Calculated properties

With DFT (r2SCAN), we obtain for Cr$_{4}$B [Cmcm, No. 63] an enthalpy of formation of -0.15 eV/atom.

With DFT (r2SCAN), we obtain for InGe14Sb [F-43m] a volume per atom of 24.4 Å³/atom.

With DFT (r2SCAN), we obtain for CrLu$_{3}$Pr$_{3}$SbTe [Pnnm, No. 58] (remark: 4f levels left out) a theoretical band gap of 0.00 eV.

With DFT (PBEsol), we obtain for Nb2V10Au3Hg [Pmmm] an enthalpy of formation of 0.01 eV/atom.

Calculations on GeRuSiO$_{6}$ [P1, No. 1] with DFT (r2SCAN) yield an enthalpy of formation of -1.95 eV/atom.

Calculations on ZnAgBaO$_{3}$ [Cmcm, No. 63] with DFT (r2SCAN) yield a theoretical band gap of 0.00 eV.

With DFT (r2SCAN), we obtain for InAg$_{3}$GeO$_{5}$ [P$\bar{1}$, No. 2] a volume per atom of 13.6 Å³/atom.

As measured, Mg0.25Zn0.75O (alloy, wurtzite, P63mc) has a band gap of 3.8 eV (film, 300 K, optical absorption). With hybrid DFT (HSE06), we obtain for ordered Mg$_{0.25}$Zn$_{0.75}$O [Cm, No. 8] a theoretical band gap of 3.08 eV.

Calculations on Nb3CrMn2C [Fd-3m] with DFT (r2SCAN) yield an enthalpy of formation of -0.23 eV/atom.

With r2SCAN+rVV10, we obtain for Sn$_{2}$Ga$_{2}$O$_{3}$ [P2/m, No. 10] a volume per atom of 15.8 Å³/atom.

Calculations on TiBeLiF$_{7}$ [R3, No. 146] with a learned potential, Reuss's bound at 300 K, on a structure that the potential relaxed and DFT didn't yield a K$_{R}$ (300 K, MLIP) of 11.5 GPa.

Calculations on La2V2Ge3 [Pm] with DFT (r2SCAN) yield a maximum local magnetic moment of 1.21 μ_B, a saturation magnetic polarisation J$_{s}$ of 0.00 T, a magnitude of the spin polarization at the Fermi level of 0.00 % and an E(lowest non-FM order) − E(FM) of -18 meV per magnetic atom.